First-principles data

Task: estimate the PET-OMat-S (machine-learned potential) result for hexagonal HfWN2 (P-6m2, hexagonal).
Answer: volume 11.0 Å³/atom

Q: What does PBEsol give for monoclinic TaNb3P4 (C2, monoclinic) (+3% equibiaxial strain in (010))?
A: The lattice constant a is 4.833 Å, the lattice constant b is 11.00 Å, the lattice constant c is 4.833 Å, the density is 7.547 g/cm³, the mean distance to the nearest neighbour is 2.531 Å and the shortest distance from Nb to its first shell of neighbours is 2.530 Å.

Task: estimate the PET-MAD-S 1.6 (machine-learned potential) result for monoclinic Mg10SSe8Te (Cm, monoclinic) (remark: without LO-TO splitting).
Answer: top optical phonon 351 cm-1

Task: estimate the PBEsol result for rhombohedral Bi3Sb2Te5 (R-3m, rhombohedral).
Answer: volume 31.1 Å³/atom

Task: estimate the PBEsol result for hexagonal LiMgPt4 (P-6, hexagonal) (+3.6% equibiaxial strain in (0001)).
Answer: strain normal to the (0001) plane -2.651 %

Task: estimate the rev-vdW-DF2 result for alpha-BiI.
Answer: volume 40.2 Å³/atom
In experiments on it, the volume is 39.31 Å³/atom (diffraction).

Q: What does HSE06+D3(BJ) give for tetragonal Sn2GeSi (P-4m2, tetragonal) (remark: doubtful: the step to a band edge, which was taken from another method's bands, may not hold here)?
A: The calculated band gap is 0.59 eV.

Task: estimate the PBE result for 4H-ZnS (P6_3mc, hexagonal) (+0.8% equibiaxial strain in (0001)).
Answer: strain normal to the (0001) plane -0.463 %

Task: estimate the HSE06 result for β-WSi2.
Answer: calculated smallest direct gap 1.130 eV

Q: What does vdW-DF2 give for tetragonal HfO2 (P4_2/nmc, tetragonal) (uniaxial [100] strain of -0.8%)?
A: The calculated smallest direct gap is 4.543 eV.
In the lab, unstrained HfO2 (monoclinic, P21/c) shows a smallest direct gap of 5.61 eV (powder, 300 K, diffuse reflectance).

Task: estimate the PBE result for orthorhombic Zn5SSe3Te (Imm2, orthorhombic) (remark: doubtful).
Answer: mean electronic relative permittivity 7.484 and long-wavelength refractive index (mean over directions) 2.736

Task: estimate the PBE result for rhombohedral SnSi9 (R3m, rhombohedral).
Answer: calculated band gap 0.00 eV

Task: estimate the r2SCAN result for monoclinic BiSbSe3 (Cc, monoclinic) (remark: doubtful: it relaxed to a cell whose proportions differ from the given one's by over 8%).
Answer: calculated smallest direct gap 1.352 eV

Q: What does PW91 give for monoclinic YInAs4Al2N8 (Cm, monoclinic) (remark: doubtful: it includes the strain energy of another functional's geometry)?
A: The energy of formation is -0.09 eV/atom.

Q: What does PBE give for SrHfO3 (R3m) (remark: doubtful: it includes the strain energy of another functional's geometry)?
A: The energy relative to the P4mm structure is 0.07 meV/atom.

Task: estimate the PBEsol result for rhombohedral Li4Au2GaPb (R3m, rhombohedral).
Answer: density of states within about 0.2 eV of the Fermi level 0.276 states/eV per atom

Task: estimate the PBEsol result for chalcopyrite AgInTe2.
Answer: elastic constant C44 20.20 GPa, Poisson's ratio (Hill average) 0.353, longitudinal speed of sound in a polycrystal 3.257 km/s, transverse speed of sound in a polycrystal 1.552 km/s and elastic Debye temperature 162.0 K
In the lab, it shows a longitudinal speed of sound of 3.159 km/s (diamond-like, ceramic, ultrasonic resonance interference), a transverse speed of sound of 1.504 km/s (polycrystal, 295 K, ultrasonic pulse-echo) and a Debye temperature of 156 K (calorimetric, low-temperature heat capacity).

Q: What does PBEsol give for MgTiGeO5 (Amm2) (+2.4% biaxial strain in the (010) plane, other dimensions held)?
A: The calculated band gap is 2.59 eV.

Q: What does PBEsol give for tetragonal Sr2HfSnO6 (P4/m, tetragonal)?
A: The calculated smallest direct gap is 3.945 eV.

Q: What does PET-OMAD-S (machine-learned potential) give for orthorhombic Ta2O5 (Cmmm, orthorhombic) (+1% equibiaxial strain in (100))?
A: The volume is 14.0 Å³/atom.
In experiments on unstrained Ta2O5 (Pmmm), the volume is 12.73 Å³/atom (diffraction).

Q: What does MACE-MPA-0+D3(BJ) (machine-learned potential) give for trigonal LaGaTe3 (P3m1, trigonal) (remark: doubtful: it relaxed to a cell whose proportions differ from the given one's by over 8%)?
A: The volume is 34.1 Å³/atom.

Task: estimate the PBE+SOC result for a sheet of InSbSTe2 (remark: doubtful).
Answer: electron affinity 5.31 eV

Q: What does PBEsol give for orthorhombic Ru3Co (Imm2, orthorhombic) (uniaxial [010] strain of -3%)?
A: The density of states within about 0.2 eV of the Fermi level is 0.984 states/eV per atom, the mean Fermi velocity is 4.063 10⁵ m/s, the spin polarisation near the Fermi level is 3.23 %, the largest spin moment on one atom is 0.696 μB, the energy relative to the unstrained cell is 19.77 meV/atom and the uniaxial stress, positive in tension is -16.77 GPa.

Q: What does PBEsol give for orthorhombic PbPd3S4 (Pmmm, orthorhombic) (remark: doubtful: it includes the strain energy of another functional's geometry)?
A: The energy of formation is -0.29 eV/atom.

Task: estimate the PBE result for trigonal Pb2SbBr (P3m1, trigonal) (-0.75% equibiaxial strain in (0001)).
Answer: volume 39.3 Å³/atom

Q: What does PBE give for cubic perovskite PbSnO3?
A: The volume is 14.4 Å³/atom.
Experimentally, PbSnO3 (Fd-3m) has a volume of 15.39 Å³/atom (diffraction).

Task: estimate the optB88-vdW result for tetragonal Ga2PSb (P-4m2, tetragonal) (+1.2% equibiaxial strain in (001)).
Answer: calculated band gap 0.00 eV

Q: What does PBE+U give for LiGd3GeS7 (P63)?
A: The volume is 21.0 Å³/atom.

Task: estimate the PET-OMat-S+D3(BJ) (machine-learned potential) result for monoclinic BiSbSeTe2 (C2/m, monoclinic) (C2/m-ordered, unlike-pair fraction 67%).
Answer: energy of formation -0.25 eV/atom

Q: What does optB86b-vdW give for GaCu2Zn (P4/mmm)?
A: The energy of formation is -0.07 eV/atom.

Q: What does PET-MAD-S 1.6 (machine-learned potential) give for HfSi5N8 (I-4)?
A: The volume is 10.5 Å³/atom.

Q: What does PBE give for monoclinic YPd3N2I2 (Cc, monoclinic)?
A: The volume is 23.2 Å³/atom.